Simulation summary

crystal	symmetry	theory	result	experiment
magnesium hexafluorostannate	#148	hybrid DFT (HSE06)	calculated least direct gap 7.86 eV	-
LiAuS	Fddd	hybrid DFT (HSE06)	calculated least direct gap 2.22 eV; calculated band gap with spin-orbit coupling 1.90 eV	-
Sc2OS2	#12	hybrid DFT (HSE06)	calculated least direct gap 2.98 eV	-
magnesium boronitride	#194	r2SCANh	calculated least direct gap 2.51 eV; density 2.42 g/cm³; energy above competing phases 19 meV/atom	density 2.4 g/cm³ (hexagonal, Mg3BN3(I), low-pressure phase, calculated from lattice parameters)
ScSe5	#2	hybrid DFT (HSE06)	calculated least direct gap 1.80 eV	-
BaMgSe2	#63	hybrid DFT (HSE06)	calculated least direct gap 2.96 eV; calculated band gap with spin-orbit coupling 2.72 eV	-
rucklidgeite (PbBi2Te4)	#166	hybrid DFT (HSE06)	calculated least direct gap 0.94 eV; calculated band gap with spin-orbit coupling 0.10 eV	band gap 0.23 eV (an indirect gap, at 17 K, by angle-resolved photoemission, on a single crystal)
KCaP3O9	P-6c2	hybrid DFT (HSE06)	calculated least direct gap 7.21 eV	-
SrZrSi2O7	#14	hybrid DFT (HSE06)	calculated least direct gap 6.74 eV; calculated band gap with spin-orbit coupling 6.73 eV	-
kagome-staircase nickel orthovanadate	-	DFT (r2SCAN)	calculated least direct gap 2.11 eV	band gap 2.29 eV (Kagome staircase, single crystal, 300 K, optical absorption)
orthorhombic CaVO3	Pnma	r2SCAN+U	calculated least direct gap 0.48 eV	-
CuMnGaSe3	#8	hybrid DFT (HSE06)	calculated least direct gap 1.48 eV	-
(C4H6O4)(CH4ON2)	#15	hybrid DFT (HSE06)	calculated least direct gap 6.57 eV	-
mullite-type YMn2O5	-	hybrid DFT (HSE06)	calculated least direct gap 3.22 eV; density 5.34 g/cm³; energy above competing phases -54 meV/atom	optical gap 1.21 eV
KMgP	#129	hybrid DFT (HSE06)	calculated least direct gap 2.63 eV	-
LiAsTeO6	#163	hybrid DFT (HSE06)	calculated least direct gap 4.91 eV	-
AgCdAlTe3	#20	hybrid DFT (HSE06)	calculated least direct gap 1.87 eV	-
Cs3OBr	#194	hybrid DFT (HSE06)	calculated least direct gap 3.01 eV	-
LaCrTeO6	#163	hybrid DFT (HSE06)	calculated least direct gap 4.73 eV; density 5.74 g/cm³; energy above competing phases -41 meV/atom	-
K2NiF4-type dicalcium germanate	-	hybrid DFT (HSE06)	calculated least direct gap 5.61 eV	-
anti-K2NiF4-type Ba4Sb2O	-	hybrid DFT (HSE06)	calculated least direct gap 1.16 eV; calculated band gap with spin-orbit coupling 0.95 eV	-
Li3Ga(BO3)2	#2	hybrid DFT (HSE06)	calculated least direct gap 6.36 eV; calculated band gap with spin-orbit coupling 6.20 eV	-
Na2Te2	P63/mmc	hybrid DFT (HSE06)	calculated least direct gap 1.00 eV; density 3.87 g/cm³; energy above competing phases 12 meV/atom	-
4H-carborundum	-	hybrid DFT (HSE06)	calculated least direct gap 4.37 eV	SiC (3C, F-43m): smallest direct gap 6.0 eV (298 K)